Computed values

compound & symmetry & system & functional & remark & magnetization M [Bohr magnetons per atom] & experiment \\
\hline
Cu$_5$FeSe$_6$ & P3m1 & - & DFT (PBEsol) & - & 0.13 & - \\
TiVO$_4$ & I-4m2 & started as I-4m2 & hybrid DFT (HSE06) & - & 0.17 & - \\
MnFe$_2$Pd$_2$Ni$_7$ & P4mm & +2% biaxial strain in the (001) plane & DFT (PBEsol) & - & 1.19 & - \\
CoTi & Pm-3m & - & DFT (PBEsol) & doubtful & 0.28 & - \\
B20 manganese monogermanide & - & +0.75% biaxial strain in the (001) plane & DFT (PBEsol) & - & 0.95 & unstrained MnGe (cubic B20 (FeSi type), P213): saturation moment per atom = 1 μB (ceramic, high-field magnetisation) \\
VCrCl$_6$ & - & two-dimensional structure, -1% uniaxial strain in its plane, at right angles to a shortest lattice vector & DFT (PBE) & - & 0.62 & - \\
WVSe$_4$ & - & two-dimensional structure, on the lattice of WMoSe4 & DFT (PBE) & - & 0.13 & - \\
Co$_2$PtPd & Cmmm & spins alternating (010) planes & DFT (PBE) & - & 0.00 & - \\
EuHgSnS$_4$ & Pnn2 & - & PBE+U & - & 1.00 & - \\
KCrSe$_2$ & R-3m & +1.5% biaxial strain in the (0001) plane & DFT (PBE) & - & 0.75 & unstrained KCrSe2 (R-3m): saturation moment per atom = 0.6825 μB (in a saturating field, 2 K, vibrating-sample magnetometry) \\
MnRu2CoGe2 & P3m1 & - & LAK & - & 0.75 & - \\
Ru$_3$Co & Imm2 & +3% uniaxial strain along [010] & PBE+rVV10L & - & 0.17 & - \\
W$_3$Co$_3$Ge$_2$Si & P-62m & - & DFT (r2SCAN) & - & 0.47 & - \\
O3-type sodium chromite & - & - & DFT (PBE) & - & 0.75 & - \\
Fe3SSe2 & Cmcm & on the lattice of Cu3SSe2 & hybrid DFT (HSE06) & - & 1.73 & - \\
MnCl$_2$ (manganese(II) chloride) & C2/m & -3.6% biaxial strain in the (001) plane, other dimensions held & rVV10 & - & 0.00 & - \\
ZrMoMn$_2$Ru$_4$ & R-3m & +0.75% biaxial strain in the (0001) plane & DFT (LDA) & - & 0.98 & - \\
LaOs$_3$Pb$_2$ & P6/mmm & - & DFT (r2SCAN) & doubtful & 0.35 & - \\
CoNi$_2$Cu$_2$ & R3m & -0.75% biaxial strain in the (0001) plane & DFT (r2SCAN) & - & 0.59 & - \\
VFe$_2$Co & P4/mmm & +0.75% uniaxial strain along [100] & DFT (PBEsol) & doubtful & 1.08 & - \\
fcc cobalt & - & - & DFT (PBE) & - & 1.69 & saturation moment per atom = 1.8 μB (fcc) \\
NiSb$_2$F$_{12}$ (nickel(II) hexafluoroantimonate) & P-1 & - & r2SCAN+rVV10 & - & 0.13 & - \\
La$_4$TiCr$_2$O$_{12}$ & R-3 & - & DFT (r2SCAN) & - & 0.00 & - \\
Li$_4$FeOsO$_6$ & C2 & - & DFT (r2SCAN) & - & 0.17 & - \\
κ-carbide Fe$_3$AlC & - & - & DFT (r2SCAN) & - & 1.22 & - \\
KBa$_2$Ni$_3$O$_6$ & Fmmm & - & DFT (r2SCAN) & - & 0.08 & - \\
WTiV$_2$O$_8$ & C2/m & - & r2SCAN+rVV10 & - & 0.33 & - \\
Fe$_2$Ni$_3$ & P-3m1 & - & revTPSS & - & 1.45 & Fe0.4Ni0.6 (alloy, Fm-3m): saturation moment per atom = 1.45 μB \\
Mn$_3$Fe$_3$Sn$_2$ & P-6m2 & - & DFT (r2SCAN) & - & 1.92 & - \\
TiAu & Pmma & at 9 GPa & DFT (PBE) & - & 0.24 & - \\
CoCu3 & Cmmm & - & AM05 & - & 0.35 & - \\
ZnMn$_3$Te$_4$ & P-3m1 & on the lattice of CdMn3Te4 & DFT (PBE) & - & 1.62 & - \\